Computed values

1. PtGd in Pnma: PBE0 m_spin(Gd) 7.06 μ_B
2. hexagonal La2O2S in P-3m1: revPBE volume 20.3 Å³/atom; vs measured: volume 19.70 Å³/atom (diffraction)
3. ZnEu2Ge2OS6 in P-42_1m: LDA volume 20.8 Å³/atom
4. beta-AlK3F6: r2SCAN-L cell parameter a 13.242 angstrom, unit-cell parameter c 8.557 angstrom
5. ErSi in Cmcm: r2SCANh volume 20.7 Å³/atom; vs measured: volume 20.49 Å³/atom (diffraction)
6. sillenite-type Bi12GeO20, using the r²SCAN-relaxed structure: an optimally tuned hybrid with spin-orbit coupling calculated direct band gap 3.80 eV
7. δ-NaAsSe2: BEEF-vdW enthalpy of formation -0.57 eV per atom
8. Cr2K3P3S12 in P2_1/c: PBE+U (remark: it relaxed far from the starting structure) cell parameter a 10.071 angstrom, unit cell dimension b 12.811 angstrom, unit-cell parameter c 19.758 angstrom, unit-cell angle β 113.74 degrees